Task: estimate the PET-OMat-S (machine-learned potential) result for Ni3Al [Fm-3m, cubic] (remark: without LO-TO splitting).
Answer: highest optical phonon frequency at Γ 322 cm-1

Q: What does LDA give for SnMgSe2 [P63mc] (+1.6% uniaxial strain along [1-100]) (remark: doubtful: the differences between the cells may be largely numerical noise or rounding; without LO-TO splitting)?
A: The highest optical phonon frequency at Γ is 323 cm-1.

Task: estimate the r2SCAN result for AcScSeO6 [P312, trigonal] (remark: without LO-TO splitting).
Answer: highest optical phonon frequency at Γ 692 cm-1

Task: estimate the PET-OMAD-S (machine-learned potential) result for VMoSb4 [Cm, monoclinic] (remark: without LO-TO splitting).
Answer: highest optical phonon frequency at Γ 276 cm-1

Q: What does r2SCAN give for ordered In0.5Al0.5P [P3m1, trigonal] (at 2 GPa) (remark: without LO-TO splitting)?
A: The highest optical phonon frequency at Γ is 430 cm-1.

Q: What does PBEsol give for BeCd3Se4 [I-42m, tetragonal] (remark: without LO-TO splitting)?
A: The highest optical phonon frequency at Γ is 459 cm-1.

Measurements on HgTe (zinc blende, F-43m) find a highest zone-centre phonon of 116 cm⁻¹ (film, 1.5 K, resonant Raman scattering).
Q: What does r2SCAN give for HgTe [F-43m] (remark: without LO-TO splitting)?
A: The highest optical phonon frequency at Γ is 101 cm-1.

Q: What does PBEsol give for Hf3BN2 [Immm, orthorhombic] (remark: without LO-TO splitting)?
A: The highest optical phonon frequency at Γ is 668 cm-1.